Calculated properties

| crystal | space group | system | method | mean atomic volume [Å³/atom] | observed |
|---|---|---|---|---|---|
| BaCdO2 | P3121 | - | r²SCAN | 20 | BaCdO2 (Pnma): volume 16.86 Å³/atom (diffraction) |
| NiTiTeO6 | #102 | - | HSE06 | 11 | - |
| LiHf36Sn18P17 | P-3m1 | - | r²SCAN | 20 | - |
| Zn6VO4(PO4)3 | #1 | - | r²SCAN | 13 | - |
| Sc5HfN5 | #8 | - | r²SCAN | 13 | - |
| ordered Mg0.8Hg0.2S | #82 | - | r²SCAN | 23 | - |
| B20 RhSn | - | - | r²SCAN | 17 | volume 16.92 Å³/atom (diffraction) |
| TlLa5Se8 | #82 | - | r2SCAN+rVV10 | 27 | - |
| RbHg(NO3)Cl2 | #194 | - | r2SCAN+rVV10 | 20 | - |
| TmAgMo2O8 | #126 | no spin | r²SCAN | 13 | - |
| LiAsO3 | C2/c | - | r²SCAN | 12 | volume 11.80 Å³/atom (diffraction) |
| HfZr4N6 | #12 | - | r²SCAN | 13 | - |
| Ti2B3 | #63 | - | r²SCAN | 9 | - |
| Pb3Bi2Te2S4 | #166 | - | r2SCAN+rVV10 | 29 | - |
| Zr8Nb7PdC16 | #2 | - | r²SCAN | 12 | - |
| Ag16Zn8WSi7O32 | #1 | - | r2SCANh | 13 | - |
| Li24CoNb7O28 | #1 | - | r²SCAN | 10 | - |
| TaCuSi | #62 | - | r²SCAN | 14 | - |
| AgCuAl2S4 | #82 | - | HSE06 | 20 | - |
| Sr5Sn3 | #140 | - | PBEsol | 36 | volume 36.60 Å³/atom (diffraction) |
| Ir3Ga5 | #118 | - | r²SCAN | 15 | volume 15.05 Å³/atom (diffraction) |
| PaMnSi2 | #63 | - | r²SCAN | 17 | - |
| Hf5Ge3 | #193 | no spin | r²SCAN | 19 | - |
| α-ditantalum carbide | #164 | - | r2SCAN+rVV10 | 14 | volume 13.77 Å³/atom (293 K, diffraction) |
| Nb36B23S | #25 | no spin | r²SCAN | 13 | - |
| cubic molybdenum(VI) fluoride | - | - | HSE06+D3 | 18 | MoF6 (Pnma): volume 14.84 Å³/atom (diffraction) |
| ilmenite-type calcium tin oxide | - | - | r²SCAN | 13 | volume 13.29 Å³/atom (diffraction) |
| Ti5Ge4 | #62 | - | r²SCAN | 16 | - |
| Ti3Pd | #223 | - | r²SCAN | 16 | - |
| CuMnTe4O10 | #133 | - | r2SCAN+U | 15 | - |
| YTa44B90 | #12 | - | r²SCAN | 9 | - |
| Ru16AuSi15 | #225 | - | r²SCAN | 13 | - |